MnFe5CoNi [Immm] (+1.5% biaxial strain in the (001) plane) was studied in r2SCAN, where its net magnetization equals 2.4 μB/atom.

Within r²SCAN+D3(BJ)-ATM, ordered VPdGe0.5Si0.5 [Pmc2_1] is found to have a net magnetization of 0.5 μB/atom.

Hg8NbMn3 [P3m1] (under 10 GPa) was studied in SOGGA, where its net magnetization equals 0.8 μB/atom.

RhCoCuF6 [P312] was studied in AM05+U, where its net magnetization equals 0.3 μB/atom.

CoTi [Pm-3m] (ε_biax = +2% in the (110) plane) was studied in rev-vdW-DF2, where its net magnetization equals 0.3 μB/atom.

MnHgNa2Cl6 [R3] (ferromagnetic (10-10) sheets with alternating magnetization) was studied in r2SCAN, where its net magnetization equals 0.0 μB/atom.

AlPt3Mn2 [P4mm] (cell parameters taken from Mn2Au3Al) was studied in r2SCAN, where its net magnetization equals 1.5 μB/atom.

RuCr3Mo2Mn2 [Pmmm] (under 9 GPa) was studied in WC (remark: doubtful), where its net magnetization equals 0.4 μB/atom.

Cd4MnSe4Te [I-4] was studied in r2SCAN, where its net magnetization equals 0.5 μB/atom.

Within WC, Heusler Co2MnGa [Fm-3m] (-2.4% uniaxial strain along [110]) is found to have a net magnetization of 1.0 μB/atom. Experimentally, unstrained Co2MnGa (L21 full Heusler (Cu2MnAl type), Fm-3m) has a saturation moment per atom of 1.012 μB (magnetometry).

Within MGGAC, CoUP2 [P4/nmm] is found to have a net magnetization of 0.6 μB/atom.

Within TM, Fe4BaO7 [P6_3/m] (remark: not the ground state) is found to have a net magnetization of 1.6 μB/atom.

Within PBEsol, BiOsCa2O6 [R-3] (remark: doubtful: the cell isn't fully relaxed) is found to have a net magnetization of 0.3 μB/atom.

Within r²SCANh, FeRbF6 [R-3m] (++− spin pattern) is found to have a net magnetization of 0.1 μB/atom.

CoRh2ScB [P4/mmm] was studied in LDA, where its net magnetization equals 0.1 μB/atom.

UTlF6 [R-3] was studied in HSE06, where its net magnetization equals 0.1 μB/atom.

Within SOGGA11, CoNi5 [P2/m] is found to have a net magnetization of 0.8 μB/atom.

A two-dimensional structure of CuCl2 (copper(II) chloride) (uniaxial ΔL/L0 = -1.2% along the in-plane direction orthogonal to a shortest lattice vector) was studied in PBEsol, where its net magnetization equals 0.3 μB/atom.

Within r2SCAN, CrSrF4 [I4/mcm] (ferromagnetic (101) sheets with alternating magnetization) is found to have a net magnetization of 0.0 μB/atom.

Within r²SCAN+rVV10, C4H10Br2CuN10 [P-1] is found to have a net magnetization of 0.0 μB/atom.

Ta4RuFe3 [P4/mmm] was studied in mBEEF, where its net magnetization equals 0.5 μB/atom.

Within PBEsol, Co6RhRu [Pmm2] is found to have a net magnetization of 1.1 μB/atom.

Within PBEsol, Mo2RhCo5 [Amm2] is found to have a net magnetization of 0.2 μB/atom.

Co6FeV [P-6m2] was studied in PBEsol+SOC (remark: doubtful), where its net magnetization equals 1.0 μB/atom.